Calculations on SrScAg<sub>2</sub>Ga<sub>2</sub> intermetallic in P-3m1, no. 164 with SevenNet-l3i5 (machine-learned potential) (remark: without LO-TO splitting) yield a maximum zone-center phonon frequency (no LO-TO splitting) of 167 1/cm.
With AM05, we obtain for Sc4Sn3Ge in Pmm2 (-3% uniaxial strain along [001]) a density of electronic states g(E) within roughly 0.2 eV on either side of the Fermi level of 0.594 states/eV per atom.
With DFT (PBEsol), we obtain for Mo<sub>3</sub>Co<sub>3</sub>Pt<sub>2</sub> intermetallic in Pmm2, no. 25 a density of electronic states g(E) within roughly 0.2 eV on either side of the Fermi level of 1.006 states/eV per atom, an electron spin polarization in an energy window around E<sub>F</sub> of -32.57 % and a maximum atom-resolved spin moment of 1.690 Bohr magnetons.
With HSE06 hybrid DFT, we obtain for NiAg<sub>3</sub> intermetallic in P6<sub>3</sub>/mmc, no. 194 a density of electronic states g(E) within roughly 0.2 eV on either side of the Fermi level of 0.286 states/eV per atom.
Calculations on Cr<sub>3</sub>Cu<sub>2</sub>SbS<sub>8</sub> in R-3m, no. 166 with SevenNet-0 (machine-learned potential) yield an elastic stiffness c44 of 28.11 GPa, a Poisson's ratio (Hill) of 0.315, a polycrystalline P-wave velocity of 5.151 km s⁻¹, a v<sub>t</sub> (polycrystal) of 2.675 km s⁻¹ and a θ<sub>D</sub>^el of 339.1 K.
With DFT (PBEsol), we obtain for ErTi2Ga4 in I4/mmm (+1.5% biaxial strain in the (001) plane, other dimensions held) a maximum atom-resolved spin moment of 2.531 Bohr magnetons.
With rMS-RPBEl, we obtain for TaNi<sub>4</sub>Al<sub>5</sub> intermetallic in P4/mmm, no. 123 (+1.5% biaxial strain in the (001) plane) a mean atomic volume of 13.0 Å^3/atom.
Calculations on the potassium palladium copper chloride K<sub>2</sub>PdCu<sub>2</sub>Cl<sub>8</sub> in C2/m, no. 12 with r2SCAN meta-GGA (remark: without LO-TO splitting) yield a maximum zone-center phonon frequency (no LO-TO splitting) of 357 1/cm.
Calculations on AgBaPO<sub>4</sub> in P-42c, no. 112 with PBEsol+D3 (remark: doubtful: it includes the strain energy of another functional's geometry) yield a formation enthalpy of -2.05 eV/atom.
Calculations on the yttrium cobalt phosphide YCo<sub>2</sub>P<sub>2</sub> in I4/mmm, no. 139 with r2SCAN meta-GGA yield a net spin moment of 0.32 μB per atom.
Calculations on Hf4InBi in Cmmm with HSE06 hybrid DFT yield a calculated band gap E<sub>g</sub> of 0.00 eV.
Calculations on the magnesium mercury sulfide MgHgS<sub>2</sub> in P3m1, no. 156 with GW (G₀W₀@HSE06) yield a calculated direct band gap of 2.166 eV.
Calculations on the calcium aluminum tin oxide Ca<sub>6</sub>AlSnO<sub>2</sub> in Fm-3m, no. 225 with DFT-LDA (remark: doubtful: it includes the strain energy of another functional's geometry) yield a formation enthalpy of -1.75 eV/atom.
With PET-OMat-S (machine-learned potential), we obtain for the calcium yttrium palladium arsenide CaYPd<sub>2</sub>As<sub>2</sub> in P-3m1, no. 164 a bulk modulus K of 78 GPa.
With r2SCAN meta-GGA, we obtain for Ca2V2O6F in P1 a maximum atom-resolved spin moment of 0.930 Bohr magnetons.
Calculations on the calcium indium arsenide CaIn<sub>2</sub>As in P4/mmm, no. 123 with DFT (PBEsol) yield a bulk modulus K of 46 GPa.
As measured, SnS (Pnma) has a smallest direct gap of 1.3 eV (orthorhombic, bulk). With HSE06 hybrid DFT, we obtain for alpha-SnS in Pnma a calculated direct band gap of 1.778 eV.
With LAK, we obtain for SrZrN2 in I-42d a calculated band gap E<sub>g</sub> of 2.91 eV.
With MACE-MPA-0 (machine-learned potential), we obtain for the molybdenum chromium palladium nitride Mo<sub>2</sub>CrPdN in P4/mmm, no. 123 an elastic stiffness c44 of 87.01 GPa, a Poisson's ratio (Hill) of 0.345, a polycrystalline P-wave velocity of 6.213 km s⁻¹, a v<sub>t</sub> (polycrystal) of 3.024 km s⁻¹ and a θ<sub>D</sub>^el of 427.8 K.
Calculations on NaTlRuF6 in F-43m with SOGGA11 (remark: doubtful: it includes the strain energy of another functional's geometry) yield a formation enthalpy of -1.78 eV/atom.
Calculations on Y<sub>4</sub>Ag<sub>2</sub>ZnGa intermetallic in R-3m, no. 166 (+1.12% shear strain between [1-100] and [11-20]) with DFT (PBEsol) yield a density of electronic states g(E) within roughly 0.2 eV on either side of the Fermi level of 0.926 states/eV per atom, an energy relative to the unstrained structure of 0.270 meV per atom and a shear stress component of 0.350 GPa.
Calculations on Hf<sub>2</sub>Au<sub>4</sub>Cd<sub>3</sub> intermetallic in P-3m1, no. 164 with SOGGA yield a calculated band gap E<sub>g</sub> of 0.00 eV.
Calculations on the chromium cobalt fluoride CrCoF<sub>6</sub> in R-3, no. 148 with r2SCAN+rVV10 yield a maximum atom-resolved spin moment of 3.057 Bohr magnetons.
With DFT-LDA, we obtain for cubic BaSnF6 (barium hexafluorostannate) in Fm-3m, cubic ((111) in-plane biaxial strain of -0.8%) an electron band mass of 0.72 m_0.
Calculations on InGa2TiP4 in P-42m with HSE06 hybrid DFT yield a net spin moment of 0.12 μB per atom.
With WC, we obtain for C15 HfW2 in Fd-3m a calculated band gap E<sub>g</sub> of 0.00 eV.
Calculations on the lead tin sulfide PbSn<sub>2</sub>S<sub>3</sub> in P-3m1, no. 164 (on the lattice of PbSn2Se3) with GW (G₀W₀@HSE06) yield a calculated direct band gap of 0.568 eV.
In the lab, C10H6Cl2N2S2 (P-1) at ambient pressure shows a volume of 12.72 Å³/atom (153 K, diffraction). Calculations on C<sub>10</sub>H<sub>6</sub>Cl<sub>2</sub>N<sub>2</sub>S<sub>2</sub> in P-1, no. 2 (at 3 GPa) with PBEsol+D3(BJ) yield a mean atomic volume of 10.2 Å^3/atom.
With PET-OMAD-S (machine-learned potential), we obtain for Ga<sub>2</sub>CdZnCu<sub>2</sub>S<sub>6</sub> in P1, no. 1 (-1.2% biaxial strain in the (001) plane) a mean atomic volume of 19.1 Å^3/atom.
With DFT (PBEsol), we obtain for L10-ordered AuFe a mean atomic volume of 14.4 Å^3/atom.
Calculations on FeCoPt intermetallic in P6<sub>3</sub>/mmc, no. 194 (at 1.5 GPa) with PBEsol+DMFT yield a calculated band gap E<sub>g</sub> of 0.00 eV.
With DFT (PBEsol), we obtain for HfTaSi2C4 in P3m1 a mean atomic volume of 12.5 Å^3/atom.